Calculated properties

rock-salt ZrN (Fm-3m)
functional: DFT (r2SCAN)
cell volume per atom: 12.1 Å³ per atom
expt.: volume 11.99 Å³/atom (diffraction)

Mg3Sb (Pm-3m)
functional: DFT (LDA)
cell volume per atom: 21.5 Å³ per atom